formula & symmetry & case & functional & remark & result & expt. \\
\hline
NiSrNaH6 & F-43m, #216 & - & r2SCAN & - & net magnetic moment 0.00 μB/atom & - \\
FeLaSi & P4/nmm, #129 & no spin & r2SCAN & - & shear modulus 36.6 GPa; Young's modulus 90.2 GPa & - \\
Ga2Mg2SrN4 & Cm, #8 & (40-1) slab & r2SCAN & - & surface energy 1.20 J/m2 & - \\
ordered ZnSe0.2S0.8 & I-4m2, #119 & - & r2SCAN & - & density 4.40 g/cm³; energy above competing phases 6 meV/atom; cohesive energy 3.12 eV/atom & - \\
Ti5Fe3 & P4/mmm & - & r2SCAN & the magnetic order is undecided & net magnetic moment 0.05 μB/atom & - \\
NbTi3C4 & Cmmm, #65 & (201) slab & r2SCAN & - & surface energy 1.64 J/m2 & - \\
Sn2Bi2Te2S3 & P-3m1, #164 & (0001) slab & r2SCAN+rVV10 & - & surface energy 0.15 J/m2 & - \\
W2BaO6 & C2/m, #12 & - & r2SCAN & - & formation energy -2.55 eV/atom & - \\
V2SiO5 & I41/amd, #141 & - & HSE06 & - & net magnetic moment 0.00 μB/atom & - \\
Ni3Sn-type lanthanum trialuminide & - & - & r2SCAN & - & net magnetic moment 0.00 μB/atom & - \\
V5Ge3B & P63/mcm, #193 & no spin & r2SCAN & - & formation energy -0.50 eV/atom & - \\
Ta3TiC4 & Pm-3m, #221 & - & r2SCAN & - & density 12.17 g/cm³; energy above competing phases 1 meV/atom; cohesive energy 8.19 eV/atom; states at Fermi level 0.29 per eV per atom & - \\
Sc2NF & R-3m, #166 & - & r2SCAN & - & shear modulus 63 GPa; Young's modulus 160 GPa & - \\
Pt2CoTi & P4/mmm, #123 & - & r2SCAN+DMFT at 600 K with a fixed double counting, paramagnetic & - & paramagnet's gap by DMFT 0.0 eV; largest instantaneous local moment along one axis by DMFT 1.55 μB; paramagnet's largest lasting local moment along one axis by DMFT 0.47 μB & - \\
Ni2Ge & P63/mmc & - & r2SCAN & - & formation energy -0.23 eV/atom & Ni2Ge (Pnma): formation enthalpy -26.3 kcal/mol, or -0.38 eV/atom (298 K) \\
SnPd & Pm-3m, #221 & - & the RPA on formation and cohesion (on r2SCAN's orbitals) & - & cohesive energy by the RPA 3.85 eV per atom & - \\
CaNaAsO4 & Pnma, #62 & - & r2SCAN & - & volume 14.2 Å³/atom & volume 14.32 Å³/atom (173 K, diffraction) \\
ordered CuGaTe1.5Se0.5 & C2, #5 & - & r2SCAN+rVV10 & - & net magnetic moment 0.00 μB/atom & - \\
V3S & P42/nbc & - & r2SCAN & - & formation energy -0.63 eV/atom & - \\
24R-carborundum & R3m, #160 & - & HSE06 & - & calculated least direct gap 3.81 eV & SiC (cubic, F-43m): smallest direct gap 6.0 eV (300 K) \\
alpha-dicobalt silicide & - & (013) slab & r2SCAN & - & surface energy 2.08 J/m2 & - \\
AlFeSi2 & Cmcm, #63 & - & r2SCAN & - & shear modulus 98 GPa; Young's modulus 246 GPa & - \\
CuMn2V3(PO4)6 & P1 & - & HSE06 & - & calculated least direct gap 2.54 eV; density 3.43 g/cm³; energy above competing phases 31 meV/atom & - \\
BeLiKO2 & C2/c, #15 & - & r2SCAN & - & density 2.85 g/cm³; energy above competing phases 25 meV/atom; cohesive energy 4.57 eV/atom & - \\